KVBr3 (R-3c); r2SCAN+U+rVV10; mean atomic volume 28 A^3/atom
monoclinic Li4Ba3Sn2N6 (No. 12); r2SCANh; mean atomic volume 16 A^3/atom
delafossite AgFeO2 (R-3m); PBE; mean atomic volume 13 A^3/atom [experimental value: volume = 12.39 Å³/atom (diffraction)]
orthorhombic LuSc2Hf6 (No. 63); r²SCAN; mean atomic volume 23 A^3/atom